Calculated properties

## LaSBr in P21/c
r²SCAN results
static dielectric constant: 12

## Ba3Nd2Y2O9 in #155
r²SCAN results
static dielectric constant: 31

## Rb2SeI2Br4 in I4/m
r²SCAN+rVV10 results
static dielectric constant: 9

## NaNdTi2O6 in #31
r²SCAN results
static dielectric constant: 137
experimental value: Na0.5Nd0.5TiO3 (alloy, perovskite, Pnma): static permittivity = 110 (ceramic, 298 K, at 2-3 GHz, nominal Na0.55Nd0.5TiO3 (excess Na), sintered at 1300 C, Hakki-Coleman dielectric resonator)

## InVO4 in I41/amd
r²SCAN results
static dielectric constant: 20

## KSCN in #46
r²SCAN results
static dielectric constant: 7
experimental value: KSCN (Pbcm): static permittivity = 7.9 (295 K, dielectric measurement at 2 MHz)

## TlPt2S3 in #164
r²SCAN results
static dielectric constant: 18

## Cd2At2IO9(IO3) in P21
r²SCAN+rVV10 results
static dielectric constant: 15